First-principles data

DFT-HSE06 run on GaNb4C2P [P-6m2, no. 187] finished: mean atomic volume = 13.9 Å³/atom
DFT-r2SCAN run on Bi2Na2O2SSe [P4mm, no. 99], [001] axis strained uniaxially by -0.75% finished: mean atomic volume = 19.1 Å³/atom
MACE-MPA-0 (machine-learned potential) run on CaAg4P2 [Cmmm], at 10 GPa finished: mean atomic volume = 17.0 Å³/atom
DFT (LDA) run on AgPS [Pnma, no. 62], at 1.5 GPa finished: mean atomic volume = 19.2 Å³/atom
DFT-r2SCAN run on GaNi2Y2 [Immm, no. 71], under biaxial strain of +1.5% in the (001) plane finished: mean atomic volume = 18.6 Å³/atom
AM05 run on 3C-carborundum [F-43m, no. 216] finished: mean atomic volume = 10.3 Å³/atom; vs observed: volume 10.35 Å³/atom (diffraction)
SCAN+rVV10 run on Ba2TlVO6 [Fm-3m] finished: mean atomic volume = 13.9 Å³/atom
DFT-r2SCAN run on Al2W2SO7 [Imm2, no. 44] finished: mean atomic volume = 11.2 Å³/atom
rev-vdW-DF2 run on HfSTe [P63mc, no. 186] finished: mean atomic volume = 26.2 Å³/atom
MACE-MPA-0 (machine-learned potential) run on Sn2PtPd [Pmn21, no. 31] finished: mean atomic volume = 20.1 Å³/atom
MACE-MPA-0+D3(BJ) (machine-learned potential) run on wolframite-type GaTaO4 [P2/c], -2.4% biaxial strain in the (001) plane finished: mean atomic volume = 10.5 Å³/atom
DFT-PBEsol run on TiHfMg2N4 [P2/m, no. 10], [001] axis strained uniaxially by +1.5% finished: mean atomic volume = 10.5 Å³/atom